{"formula": "rhombohedral BiFeO3", "sg": "R3c", "experiment": "volume = 12.36 Å³/atom (296 K, diffraction)", "xc": "RPBE", "volume [Å³ per atom]": 13.4}
{"formula": "rutile magnesium fluoride", "sg": "P42/mnm, No. 136", "experiment": "volume = 10.87 Å³/atom (diffraction)", "xc": "PBEsol", "volume [Å³ per atom]": 11.0}